SCAN+rVV10 run on AgAlTe2 (Pmn21) (remark: doubtful: the gap is so narrow that the bands may be crossed or inverted) finished: theoretical band gap Eg = 0.13 eV; vs lab value: AgAlTe2 (I-42d): band gap = 2.27 eV (300 K, room-temperature measurement quoted from Tell et al.)
HISS+SOC run on In5As4Sb (Imm2), (100) surface, 4.4 Å film finished: theoretical band gap Eg = 2.21 eV
HISS run on hexagonal La-Co compound LaCo2 (P6/mmm, hexagonal) finished: theoretical band gap Eg = 0.00 eV
r2SCAN+rVV10 run on Hf2S3Se (P21/m) finished: theoretical band gap Eg = 1.15 eV
HSE06 run on Zr6C3O2 (C2/m), (110) surface, 9.4 Å film finished: theoretical band gap Eg = 0.00 eV
TASK run on Sr-Mg-Ir compound SrMg2Ir2, (100)-oriented slab, ca. 11 Å thick, in the ordered crystal's own setting, outermost Ir sites occupied by Rh finished: theoretical band gap Eg = 0.00 eV
r2SCAN+SOC run on monoclinic Pd-Au-Sn compound PdAu2Sn4 (C2/m, monoclinic), (010) surface, 6.3 Å slab finished: theoretical band gap Eg = 0.00 eV
vdW-DF2 run on orthorhombic La-Y-Pt-Cu compound La3YPtCu3 (Pmm2, orthorhombic) finished: theoretical band gap Eg = 0.00 eV
LDA run on monoclinic Ta-Cr-Mo compound TaCrMo4 (P2/m, monoclinic) finished: theoretical band gap Eg = 0.00 eV
HSE06 run on trigonal strontium calcium silver arsenide (SrCaAg2As2) (P-3m1, trigonal), (11-20) surface, 8.9 Å slab finished: theoretical band gap Eg = 0.64 eV
TM run on tetragonal lanthanum palladium nickel arsenide (La2PdNi3As4) (P-4m2, tetragonal) finished: theoretical band gap Eg = 0.00 eV
optPBE-vdW run on tetragonal tungsten arsenide (W5As4) (I4/m, tetragonal) finished: theoretical band gap Eg = 0.00 eV